1. Tl4Se5Te (space group I4/m): PET-OMat-S (machine-learned potential) V/N 29 Å³/atom
2. C₂₂H₁₂S₄ (space group P1̄): HSE06+D3 theoretical VBM–CBM gap 2.3 eV
3. C₅FeS₅ (space group C2/c), at 4 GPa: r2SCAN+rVV10 (remark: doubtful: two programs disagree under rVV10) electron effective mass 4.13 mₑ
4. P (phosphorus) (space group Pa3̄), at 4.5 GPa: DFT (LDA) V/N 14 Å³/atom; vs experiment: P (Cmce) at ambient pressure: volume 19.03 Å³/atom (293 K, diffraction)
5. Cu₄Au₂Pt (space group Cmmm): EAM (force field) (remark: doubtful: it relaxed to a cell whose proportions differ from the given one's by over 8%) V/N 14 Å³/atom
6. IrRu₉ (space group P6̄m2): DFT (r2SCAN) density of states N(E) averaged over approximately E_F ± 0.2 eV 0.790 states/eV per atom
7. Ga₃InN₂As₂ (space group R3m), at 12 GPa: SevenNet-0 (machine-learned potential) V/N 15 Å³/atom
8. Al₅InAs₃P₃ (space group P3m1), -1.5% uniaxial strain along [11-20]: DFT (r2SCAN) orientationally averaged effective hole mass (harmonic average) 0.320 mₑ, strain energy 1.930 meV per atom, uniaxial stress σ (positive in tension) -1.837 GPa